{"compound": "anatase-type SnO2", "space_group": "I41/amd", "method": "r2SCAN meta-GGA", "calculated smallest direct gap [eV]": 2.703, "observed": "SnO2 (P42/mnm): band gap = 3.6 eV (300 K, optical)"}
{"compound": "B20 CoSi", "space_group": "P213", "system": "+1% biaxial strain in the (001) plane", "method": "DFT (PBEsol)", "remark": "without LO-TO splitting", "highest zone-center phonon [cm⁻¹]": 436, "observed": "unstrained CoSi (B20 cubic, P213): highest zone-centre phonon = 423.4 cm⁻¹ (single crystal, 40 K, inelastic neutron scattering)"}
{"compound": "hexagonal yttrium scandate (YScO3)", "space_group": "No. 194", "method": "r2SCAN meta-GGA", "density [g/cm³]": 4.449, "mean distance to the nearest neighbour [Å]": 2.109, "lattice constant a [Å]": 3.570, "lattice constant c [Å]": 12.30, "shortest distance from Sc to another atom [Å]": 2.061, "observed": "YScO3 (perovskite, Pnma): density = 4.931 g/cm³ (from unit-cell volume)"}
{"compound": "Ga4Te2SeS", "system": "sheet, +2% uniaxial strain along a shortest lattice vector, other dimensions held", "method": "DFT (PBE)", "remark": "doubtful", "electron affinity [eV]": 4.14}
{"compound": "hexagonal LiAlPI", "space_group": "No. 186", "system": "(0001)-plane biaxial strain: -1%", "method": "PET-MAD-S 1.6 (machine-learned potential)", "volume [Å³ per atom]": 26.1}
{"compound": "tetragonal Sr2TiMnO6", "space_group": "No. 123", "method": "PET-OMat-S (machine-learned potential)", "remark": "not the ground state", "volume [Å³ per atom]": 12.0}
{"compound": "HfZr2TiN4", "space_group": "Pmm2", "system": "+1.5% biaxial strain in the (001) plane", "method": "r2SCAN meta-GGA", "density of states within about 0.2 eV of the Fermi level [states/eV per atom]": 0.361, "energy relative to the unstrained cell [meV/atom]": 7.808, "mean in-plane stress, positive in tension [GPa]": 7.572}
{"compound": "rhombohedral ZnHfO3", "space_group": "No. 161", "method": "SevenNet-l3i5 (machine-learned potential)", "elastic constant C44 [GPa]": 70.02, "Poisson's ratio (Hill average)": 0.288, "longitudinal speed of sound in a polycrystal [km/s]": 5.460, "transverse speed of sound in a polycrystal [km/s]": 2.981, "elastic Debye temperature [K]": 433.7}
{"compound": "Cd3SeTe2", "space_group": "P3m1", "method": "PBE+D3(BJ)", "formation energy [eV per atom]": -0.40}
{"compound": "rhombohedral Fe4CuNi2", "space_group": "No. 166", "method": "WC", "remark": "doubtful: it includes the strain energy of another functional's geometry", "formation energy [eV per atom]": 0.12}
{"compound": "Zn10SSe8Te", "space_group": "Cm", "system": "-1% biaxial strain in the (001) plane", "method": "DFT (PBEsol)", "longest distance from Te to its first shell of neighbours [Å]": 2.589, "strain normal to the (001) plane [%]": 0.765}
{"compound": "Ge3Si13", "space_group": "Pm", "system": "+0.75% biaxial strain in the (001) plane", "method": "DFT (PBE)", "lattice constant a [Å]": 6.815, "lattice constant b [Å]": 3.938, "lattice constant c [Å]": 12.92, "density [g/cm³]": 2.836, "mean distance to the nearest neighbour [Å]": 2.384, "shortest distance from Ge to its first shell of neighbours [Å]": 2.415}
{"compound": "orthorhombic RuGe2", "space_group": "No. 64", "method": "revTPSS", "remark": "doubtful: it includes the strain energy of another functional's geometry", "formation energy [eV per atom]": -0.18}
{"compound": "trigonal CSi3", "space_group": "No. 156", "method": "r2SCAN meta-GGA", "lattice constant a [Å]": 3.416, "lattice constant c [Å]": 11.67, "density [g/cm³]": 2.712, "mean distance to the nearest neighbour [Å]": 2.044, "shortest distance from C to its first shell of neighbours [Å]": 1.905, "longest distance from C to its first shell of neighbours [Å]": 2.052}
{"compound": "tetragonal KH2N", "space_group": "No. 138", "method": "PBE+D3(BJ)", "density [g/cm³]": 1.833, "mean distance to the nearest neighbour [Å]": 1.481, "lattice constant a [Å]": 4.956, "lattice constant c [Å]": 8.134, "mean distance from the K site to its 8 nearest neighbours [Å]": 2.829, "observed": "KH2N (P21/m): density = 1.59 g/cm³"}
{"compound": "monoclinic Sr2Pd2In", "space_group": "No. 15", "method": "r²SCAN+rVV10", "volume [Å³ per atom]": 25.2, "observed": "volume = 25.54 Å³/atom (diffraction)"}